First-principles data

At the DFT (PBEsol) level, ordered Mg₀.₅Zn₀.₅O in R3̄m (uniaxially strained by -2% along [0001]) (remark: without LO-TO splitting) shows a highest phonon wavenumber at q = 0 (without LO–TO splitting) of 618 1/cm. At the DFT (PBEsol) level, Zr₆C₅N in P3̄m1 shows a V/N of 13 Å^3/atom. According to DFT (PBEsol), Ga3AlP4 in R3m has a computed VBM–CBM gap of 1.4 eV. According to optB88-vdW, InSbSe2Te in R3m has a V/N of 30 Å^3/atom. According to HSE06 hybrid DFT, ordered CdSe₀.₇₅Te₀.₂₅ in P3m1 (+3% [0001] uniaxial strain, lateral dimensions fixed) has a computed VBM–CBM gap of 0.8 eV. At the TPSS level, VIrSi₂ in Pmc2₁ ((001) plane strained biaxially by -3%, remaining dimensions unchanged) shows an average DOS within approximately ±0.2 eV of the Fermi level of 0.466 states/eV per atom. At the PBE+D4 level, CuPt-ordered In2PAs in R3m (remark: doubtful) shows a C44 of 23.90 GPa, an isotropic Poisson ratio (VRH) of 0.301, a calculated Vickers hardness (empirical relation) of 4.015 GPa, a longitudinal sound velocity vl (polycrystalline) of 4.274 km s⁻¹, a polycrystalline transverse sound velocity of 2.281 km s⁻¹ and a Debye temperature from elastic wave velocities of 252.1 K. At the BLYP level, diamond (C) (at p = 1.5 GPa) shows a V/N of 6 Å^3/atom. Measurements on C (Fd-3m) at ambient pressure find a volume of 5.67 Å³/atom (diffraction). According to MACE-MPA-0 (machine-learned potential), ordered IrGe₀.₁₂₅Si₀.₈₇₅ in R3 has an E_form of -0.5 eV atom⁻¹. At the HSE06@PBE level, ordered Cd₀.₂₅Zn₀.₇₅Se in Amm2 shows a computed VBM–CBM gap of 1.8 eV. Experimentally, Cd0.25Zn0.75Se (alloy, F-43m) has a band gap of 2.46 eV (film, 15 K, photoluminescence). According to DFT-LDA, KYGa₂Sb₂ in Pmm2 (at p = 4.5 GPa) has an average DOS within approximately ±0.2 eV of the Fermi level of 0.341 states/eV per atom. According to DFT-LDA, TiTaRu2 in Fm-3m (at 12 GPa) (remark: without LO-TO splitting) has a highest phonon wavenumber at q = 0 (without LO–TO splitting) of 237 1/cm. At the DFT (PBE) level, GeSb2SeTe3 in Imm2 shows a V/N of 33 Å^3/atom. According to DFT (PBEsol), marcasite RuP₂ ((100) in-plane biaxial strain of -1.5%) has an a of 5.154 Å, a b-axis lattice constant of 5.781 Å, a unit-cell edge length c of 2.819 Å, a D_calc of 6.447 g/cm³, an average nearest-neighbor distance of 2.259 Å and a shortest Ru–neighbor distance in the first coordination shell of 2.313 Å. As measured, RuP2 (Pnnm) has a = 5.117, b = 5.891, c = 2.871 Å (diffraction, on the paper's own axes). As measured, unstrained RuP2 (loellingite, Pnnm) has a density of 6.26 g/cm³ (298 K). According to WC, Cd₃S₂Se in P3̄m1 (remark: doubtful: it includes the strain energy of another functional's geometry) has an E_form of -0.5 eV atom⁻¹. According to Tersoff (force field), 4H-SiC ((0001) in-plane biaxial strain of +1%) has a lowest zone-center optical phonon frequency (negative if imaginary) of 232.0 1/cm. According to r2SCAN meta-GGA, Ti₂V₂Si₃Hf in Pmmm has a V/N of 15 Å^3/atom. At the PET-OMat-S (machine-learned potential) level, PtCu₃Sn₄ in P2/m shows a V/N of 20 Å^3/atom. According to DFT (PBE), LaF₃ in Pnma (uniaxially strained by +0.5% along [100]) has a maximum distance from La to its first-shell neighbors of 2.549 Å and an average transverse strain of -0.212 %. According to PBE+U, CoV₃O₇ in R3̄ has a total magnetic moment per atom of 0.0 μ_B/atom. At the DFT (PBE) level, alpha-NaAlO₂ (uniaxially strained by -0.5% along [11̄00]) (remark: doubtful) shows an orientationally averaged effective hole mass (harmonic average) of 1.058 m0. At the PBE0 level, rutile TiO2 in P42/mnm (at 4.5 GPa) shows a computed minimum direct band gap of 4.103 eV. When TiO2 (rutile, P42/mnm) at ambient pressure is measured, the smallest direct gap is 3.2 eV. According to SevenNet-l3i5 (machine-learned potential), Mg₁₄SiAs in Amm2 has a compression modulus of 34 GPa. According to PBE+D3(BJ), GaAlB₂N₄ in P6̄m2 has an orientationally averaged effective hole mass (harmonic average) of 0.549 m0.